HSEsol gives AlB2-type chromium diboride in P6/mmm, hexagonal (+1% isotropic strain within the (0001) plane) (remark: doubtful) a volume of 7.9 Å³/atom. Measurements on unstrained CrB2 (P6/mmm) find a volume of 7.82 Å³/atom (diffraction).
HSE06 gives W₂Ru₅Co in Amm2, orthorhombic a volume of 13.4 Å³/atom.
SevenNet-l3i5+D3(BJ) (machine-learned potential) gives In2Ga4SeS5 in Cm a volume of 23.8 Å³/atom.
PBEsol gives V₂FeC₂ in Cmc2₁, orthorhombic a volume of 9.2 Å³/atom.